Computed values

GFN1-xTB (tight binding) run on Ga2AlP2As in P3m1, -3.6% biaxial strain in the (0001) plane finished: energy relative to the unstrained cell = 28.52 meV/atom, mean in-plane stress, positive in tension = -6.071 GPa
HSE06@PBE run on Ba2HfZrO6 in P4/mmm, #123, under uniaxial strain of +3% in the [100] direction finished: computed band gap = 4.91 eV
PET-OMAD-S (machine-learned potential) run on CSi3 in P3m1, #156, under uniaxial strain of +0.5% in the [0001] direction finished: lowest optical phonon at the zone centre (negative if imaginary) = 171.7 cm⁻¹
GGA-PBEsol run on Nb2V2GeSi in P4mm, #99, in the Hf2V2GeSi lattice finished: density of states within about 0.2 eV of the Fermi level = 0.586 states/eV per atom
PET-OMat-S (machine-learned potential) run on B1 InSe (remark: without LO-TO splitting) finished: highest zone-center phonon frequency = 86 cm-1; vs expt.: InSe (gamma (layered), R3m): highest zone-centre phonon = 227 cm⁻¹ (Raman)
PBE+D3(BJ) run on Sn3ZnO4 in Pmm2, #25, (001) in-plane biaxial strain of +3% finished: longest distance from O to its first shell of neighbours = 2.296 Å
GGA-PBE run on Hf2ZrCN2 in C2, #5, (001) in-plane biaxial strain of +1.2% finished: computed band gap = 0.00 eV
r²SCAN run on MgSnO2 in P21/m, #11, +2.4% shear, axes [001] and [010] finished: computed smallest direct gap = 2.595 eV
LDA run on Pb2ZnH6 in I4/mmm, #139 finished: volume = 10.9 Å³/atom
r²SCAN run on calcite CaCO3 in R-3c, #167, +1.5% shear, axes [1-100] and [0001] finished: mean distance to the nearest neighbour = 1.504 Å, shortest distance from O to its first shell of neighbours = 1.291 Å, longest distance from O to its first shell of neighbours = 1.291 Å
PBE+D3(BJ) run on Re2S3Se in P-6m2, #187 finished: density = 8.731 g/cm³, mean distance to the nearest neighbour = 2.417 Å, lattice constant a = 3.139 Å, lattice constant c = 24.40 Å, mean distance from the Re site to its 6 nearest neighbours = 2.436 Å
GFN1-xTB (tight binding) run on TaW6 in Fmmm, #69, (010) in-plane biaxial strain of +1% finished: energy relative to the unstrained cell = 6.238 meV/atom, mean in-plane stress, positive in tension = 5.551 GPa
r²SCAN run on Ti2IrNiSi2 in P21/m, #11, under uniaxial strain of +0.75% in the [001] direction (remark: doubtful: the average over energy may be far from the value at the Fermi level itself, and can even change the other way) finished: density of states within about 0.4 eV of the Fermi level = 0.611 states/eV per atom
PET-OMat-S (machine-learned potential) run on α-CaGe2 finished: bulk modulus = 49 GPa
GGA-PBEsol run on CoNiGeSi in Pmc21, -1% uniaxial strain along [001] finished: density of states within about 0.2 eV of the Fermi level = 0.354 states/eV per atom, energy relative to the unstrained cell = 0.570 meV/atom, uniaxial stress, positive in tension = -1.034 GPa
PET-OMat-S (machine-learned potential) run on cubic CsGeBr3 in Pm-3m, #221 finished: volume = 35.5 Å³/atom
GW (G0W0@PBE) run on zinc-blende AlAs, +2.4% strain along [001], no Poisson relaxation finished: computed band gap = 1.99 eV; vs expt.: unstrained AlAs (cubic, F-43m): band gap = 2.16 eV (indirect)
GGA-PBE run on Bi2RuFeO6 in R3, #146 finished: volume = 12.8 Å³/atom
GGA-PBE run on Zr2GeSiO8 in I-4m2 finished: density = 4.883 g/cm³, mean distance to the nearest neighbour = 1.777 Å, lattice constant a = 6.730 Å, lattice constant c = 6.174 Å, mean distance from the Ge site to its 4 nearest neighbours = 1.755 Å
rev-vdW-DF2 run on HfPtSe4 in P21/m, #11 finished: mean distance from the Hf site to its 6 nearest neighbours = 2.673 Å
GGA-PBE run on MgCd4ZnTe6 in Cm, #8, (001) in-plane biaxial strain of +1%, no out-of-plane cell relaxation finished: hole mass (harmonic mean over directions) = 0.188 m_e, energy relative to the unstrained cell = 1.713 meV/atom, mean in-plane stress, positive in tension = 0.774 GPa
r2SCAN+rVV10 run on Mn5Si3-type Ta5Si3, (0001) in-plane biaxial strain of +2%, no out-of-plane cell relaxation finished: density of states within about 0.4 eV of the Fermi level = 0.612 states/eV per atom
LDA run on WReTe4 in P-6m2, #187 finished: density of states within about 0.2 eV of the Fermi level = 0.624 states/eV per atom
MACE-MPA-0 (machine-learned potential) run on Mn2HgS3 in P3m1, #156 (remark: without LO-TO splitting) finished: highest zone-center phonon frequency = 276 cm-1
GGA-PBEsol run on ZrMoO5 in Pm, #6 finished: shortest distance from O to its first shell of neighbours = 1.763 Å, longest distance from O to its first shell of neighbours = 2.162 Å
GGA-PBEsol run on Re2WMoO12 in P4mm, #99, (001) in-plane biaxial strain of +0.8% finished: volume = 13.5 Å³/atom
GGA-PBEsol run on chalcopyrite AgGaS2 in I-42d, at 2 GPa finished: change in volume = -2.564 %
SevenNet-0+D3(BJ) (machine-learned potential) run on beta-Ga2O3, under uniaxial strain of +3% in the [010] direction finished: energy relative to the unstrained cell = 6.336 meV/atom, uniaxial stress, positive in tension = 6.193 GPa
GGA-PBEsol run on Pb2ZrTiO6 in Cm finished: volume = 13.6 Å³/atom
GGA-PBEsol run on beta-MgPd3 finished: Poisson's ratio (Hill average) = 0.357, longitudinal speed of sound in a polycrystal = 4.752 km/s, transverse speed of sound in a polycrystal = 2.241 km/s, elastic Debye temperature = 305.2 K
Stillinger-Weber (force field) run on R8 Si in R-3, #148 finished: volume = 18.0 Å³/atom; vs expt.: Si (Fd-3m): volume = 20.02 Å³/atom (300 K, diffraction)
GGA-PBE run on AuCu2AsSe3S in Cm, -3% uniaxial strain along [001] finished: density of states within about 0.2 eV of the Fermi level = 0.488 states/eV per atom, energy relative to the unstrained cell = 1.142 meV/atom, uniaxial stress, positive in tension = -0.558 GPa